DFT results

formula  space group  functional  remark  result  measured
LaCr$_2$Si$_2$  I4/mmm, No. 139  PBE  -  maximum local moment m$_{max}$ 2.31 μB; magnetic polarization J 0.00 T; magnitude of the spin polarisation of the Fermi-level density of states 0.0 %; energy of the lowest non-ferromagnetic order relative to the ferromagnetic state -213 meV per magnetic atom  -
NiInF6  P-1  r2SCAN+U  the magnetic order is undecided  maximum local moment m$_{max}$ 0.94 μB; magnetic polarization J 0.12 T; energy of the lowest non-ferromagnetic order relative to the ferromagnetic state 0.0 meV per magnetic atom  -
perovskite EuMoO$_3$  -  PBE  -  maximum local moment m$_{max}$ 6.73 μB; magnetic polarization J 0.00 T; magnitude of the spin polarisation of the Fermi-level density of states 0.0 %; energy of the lowest non-ferromagnetic order relative to the ferromagnetic state -1 meV per magnetic atom  EuMoO3 (perovskite, Pm-3m): saturation moment per atom 1.36 μB (film, in a saturating field, SQUID magnetometry)
CsCuCo2O6  P-1  r2SCAN  -  maximum local moment m$_{max}$ 0.81 μB; magnetic polarization J 0.00 T; energy of the lowest non-ferromagnetic order relative to the ferromagnetic state -21 meV per magnetic atom  -